## BiCaO3 (R3)
DFT (LDA) results
calculated maximum bandgap in the neighbourhood of the Fermi energy: 1.912 eV
calculated E_LUMO − E_HOMO: 1.912 eV

## SnAg6Sb (P-6m2)
DFT (r2SCAN) results
remark: doubtful: the k-mesh, or the interpolation on it, may be too coarse
nearest-neighbor distance averaged over all atoms: 2.947 Å
cell parameter a: 6.092 Å
unit-cell parameter c: 4.766 Å

## Sn3Ge2S5Se5 (P1), P substituting for S (site 2 of 5), 1 in 10
optB88-vdW results
remark: doubtful: the moment doesn't fit the electron count, so bands are partly filled on this k-mesh
total spin magnetic moment of the cell: 0.502 μB
largest single-site spin moment (m_max): 0.098 μB

## rhombohedral LaAlO3 (R-3c), P substituting for Al, 12.5% P
hybrid DFT (HSE06) results
calculated maximum bandgap in the neighbourhood of the Fermi energy: 3.179 eV
calculated E_LUMO − E_HOMO: 3.179 eV
lab value: undoped LaAlO3 (R-3c): band gap = 5.6 eV (single crystal, optical measurement)

## (100) Ti2CaSrO6 surface (I-42m), t_film = 10.8 Å
vdW-DF2 results
electron affinity χ: 3.9 eV

## Pb3CdSSe3 (Cm), (010) surface, 4.2 Å film
hybrid DFT (HSE06) results
IP: 5.3 eV

## RuInO4 (P2/c), (001) surface, 5.2 Å film
HSEsol results
remark: not the ground state
calculated bandgap: 1.5 eV

## CrCaO3, thin film exposing the (001) face, film thickness ~8 Å
hybrid DFT (HSE06) results
remark: not the ground state; doubtful
electron affinity χ: 5.7 eV

## SnRh2Y (P63/mmc), indium-for-tin substitution (In_{Sn}), 1-in-8 replacement
DFT (PBEsol) results
density of electronic states g(E) within roughly 0.4 eV on either side of the Fermi level: 0.752 states/eV per atom

## Sc3C (R-3m)
vdW-DF2 results
density of electronic states g(E) within roughly 0.4 eV on either side of the Fermi level: 1.214 states/eV per atom

## wurtz-stannite HgCu2SiS4, palladium-for-mercury substitution (Pd_{Hg}), 1-in-4 replacement
hybrid DFT (HSE06) results
calculated maximum bandgap in the neighbourhood of the Fermi energy: 1.006 eV
calculated E_LUMO − E_HOMO: 0.506 eV

## (001) HfCu2BaSe4 surface (I222), t_film = 12.7 Å
DFT (PBEsol) results
electron affinity χ: 3.7 eV